tetragonal AlHfSe (space group P4/nmm) by SCAN → cell volume per atom 19.0 A^3/atom
orthorhombic Bi4Se3O4 (space group Amm2) by DFT (LDA) → cell volume per atom 19.4 A^3/atom
hexagonal CuYP (space group P-6m2) by DFT-r2SCAN → E_f -1.16 eV atom⁻¹
trigonal TlGeSbCl6 (space group P312), keeping the TlGeSbBr6 lattice by revTPSS → calculated bandgap energy 2.73 eV
trigonal K2FrF3 (space group P-3m1), uniaxial [0001] strain of +1.2% by SG4 → static k value 8.8
Mn2SnS4 (space group Cmmm), +0.75% shear strain between [010] and [100] by OFR2 → largest local magnetic moment (spin contribution) 4.287 μ_B
tetragonal Al2GaScN4 (space group P4mm), at p = 2 GPa by PET-MAD-S 1.6 (machine-learned potential) → cell volume per atom 9.3 A^3/atom
rhombohedral SrBaS2O8 (space group R-3) by DFT-HSE06 → ΘD (elastic) 315.6 K
triclinic Ba4AsP11 (space group P1) by DFT-PBEsol (remark: doubtful) → harmonic average of the effective mass of holes over crystal directions 0.865 m₀
rhombohedral Ga2PtSr (space group R-3m) by HISS → cell volume per atom 22.4 A^3/atom
orthorhombic strontium orthostannate (space group Cmce) by DFT-r2SCAN → calculated bandgap energy 3.67 eV [experiment: optical gap 4.6 eV (roughly, at an unstated temperature, by optical absorption)]
CuGaSeS (space group Cc) by MS-B86bl → cell volume per atom 20.5 A^3/atom